With HSE06+D3, we obtain for C16H24Cl4CuN2 [C2] a volume of 10.8 A^3/atom. As measured, C16H24Cl4CuN2 (C2) has a volume of 11.23 Å³/atom (293 K, diffraction).

With PBE0, we obtain for Ba2LaRuO6 [R-3, rhombohedral] a net spin moment of 0.30 Bohr magnetons per atom.

With r²SCAN+D3(BJ), we obtain for C10H10F6IN2P [C2/m] (-1% biaxial strain in the (100) plane) (remark: doubtful) an electron band mass of 2.39 m_e.

With HSE06, we obtain for InAl5As5Sb [Cm] (+0.8% uniaxial strain along [010]) a calculated E_g^dir of 1.744 eV, a strain energy E_s of 0.492 meV atom⁻¹ and a uniaxial stress (tension positive) of 0.815 GPa.

Calculations on ScPtCo2 [P4/mmm, tetragonal] (up-up-down-down magnetic structure) with WC yield a calculated band gap E_g of 0.00 eV.

With r2SCAN, we obtain for ordered Mo0.5W0.5Ge2 [Cmmm, orthorhombic] a volume of 15.1 A^3/atom.

Calculations on Rb2PdF3Cl [Amm2, orthorhombic] with r2SCAN yield a lowest ω_opt(Γ) (< 0 if imaginary) of 69.44 1/cm.

With AM05, we obtain for La2Rh4FeSb3 [P-4m2, tetragonal] (keeping the La2Rh4FeAs3 lattice) an average DOS within approximately ±0.2 eV of the Fermi level of 0.614 states/eV per atom, a near-E_F spin polarization of -11.04 % and a largest single-site spin moment (m_max) of 2.694 Bohr magnetons.

With PBEsol, we obtain for AgAu3Ge [C2/c, monoclinic] (remark: without LO-TO splitting) a highest Γ-point phonon frequency of 158 1/cm.

With DSH, we obtain for SrMgZnF6 [P312, trigonal] (biaxially strained by +0.5% in the (0001) plane) a calculated E_g^dir of 11.93 eV.

With WC, we obtain for BeCo2Si [P4/mmm] an average DOS within approximately ±0.2 eV of the Fermi level of 0.415 states/eV per atom and a ⟨v_F⟩ of 2.645 10⁵ m/s.

Calculations on C4H12Br4CuN2 [C2/c, monoclinic] with HSE06+D3 yield a volume of 12.4 A^3/atom.

With LDA, we obtain for Rb5RhSeO2 [P4/mmm, tetragonal] an E_form of -1.06 eV per atom.

Calculations on MgSc2CSn [P4/mmm, tetragonal] with HSE06 yield an average DOS within approximately ±0.2 eV of the Fermi level of 0.072 states/eV per atom.

With vdW-DF-C09, we obtain for PbS (lead sulfide) [Cmcm, orthorhombic] a calculated E_g^dir of 1.084 eV. As measured, PbS (rocksalt, Fm-3m) has a smallest direct gap of 0.41 eV (300 K).

Calculations on ordered In0.5Al0.5As0.75Sb0.25 [R3m, rhombohedral] (keeping the In2Al2P3Sb lattice) with r2SCAN yield an average nearest-neighbor distance ⟨d_NN⟩ of 2.489 Å and an average of the 4 shortest interatomic distances from the As site of 2.503 Å.

Calculations on C20H10N4O2 [P-1, triclinic] (at a pressure of 3 GPa) with r²SCAN+D3(BJ) yield an electron band mass of 1.39 m_e.

Calculations on ordered Sn0.25Ge0.5Si0.25Se2 [P-4, tetragonal] with PBEsol yield an electron band mass of 0.78 m_e.

Calculations on MgTiCdGa [Pmmm] (on the lattice of MgTiZnGa) with PBEsol yield an average nearest-neighbor distance ⟨d_NN⟩ of 2.755 Å and an average of the 12 shortest interatomic distances from the Cd site of 2.818 Å.

With HSE06, we obtain for NaLiTlPO4 [I-4, tetragonal] (remark: doubtful) an orientationally averaged effective hole mass (harmonic average) of 1.040 m_e.

With MS-B86bl, we obtain for Au5In2Sb2 [P-3m1] (remark: doubtful) an average DOS within approximately ±0.2 eV of the Fermi level of 0.383 states/eV per atom.

With MACE-MPA-0 (machine-learned potential), we obtain for CuCdGe2As4 [I-4, tetragonal] (remark: without LO-TO splitting) a highest Γ-point phonon frequency of 236 1/cm.

Calculations on C14H14N4Se4 [P-1] with HSE06+D3(BJ) yield a calculated band gap E_g of 0.43 eV.

With LDA, we obtain for GaNCl [C2/m, monoclinic] (remark: doubtful) an orientationally averaged effective hole mass (harmonic average) of 3.363 m_e.

With PBEsol, we obtain for MnAgIn2Te4 [I-42m, tetragonal] a shear sound speed (polycrystalline) of 1.330 km s⁻¹ and a θ_D^el of 139.5 K.

Calculations on ordered Rb0.5Na0.5TaO3 [Amm2, orthorhombic] with PBEsol (remark: without LO-TO splitting) yield a highest Γ-point phonon frequency of 859 1/cm.

With r²SCAN+rVV10, we obtain for Be2BO3H [R-3c, rhombohedral] (under biaxial strain of +3% in the (0001) plane, other dimensions fixed) an orientationally averaged effective hole mass (harmonic average) of 1.532 m_e, a strain energy E_s of 21.94 meV atom⁻¹ and a mean in-plane stress σ_∥ (positive = tensile) of 12.12 GPa.

With HSE06+D3(BJ), we obtain for TaWSSe3 [P-3m1] a lowest ω_opt(Γ) (< 0 if imaginary) of 18.54 1/cm.

Calculations on InGaAlN3 [P3m1, trigonal] with PBEsol yield an elastic tensor component C33 of 360.4 GPa, an elastic tensor component C44 of 66.85 GPa, a Poisson's ratio from the Hill-averaged bulk and shear moduli of 0.289, an empirically estimated Vickers hardness of 12.44 GPa, a longitudinal sound velocity v_l (polycrystalline) of 7.001 km s⁻¹ and a shear sound speed (polycrystalline) of 3.811 km s⁻¹.

With PET-OMat-S (machine-learned potential), we obtain for V2Al [Fmmm, orthorhombic] a bulk modulus B of 151 GPa.

Calculations on InB6N4As3 [Imm2, orthorhombic] (biaxially strained by -1.6% in the (010) plane) with PET-OMAD-S (machine-learned potential) yield a strain energy E_s of 6.732 meV atom⁻¹ and a mean in-plane stress σ_∥ (positive = tensile) of -6.744 GPa.

With GFN1-xTB (tight binding), we obtain for ordered GaP0.2As0.8 [Imm2, orthorhombic] (biaxially strained by +1.5% in the (001) plane) a strain energy E_s of 2.773 meV atom⁻¹ and a mean in-plane stress σ_∥ (positive = tensile) of 1.232 GPa.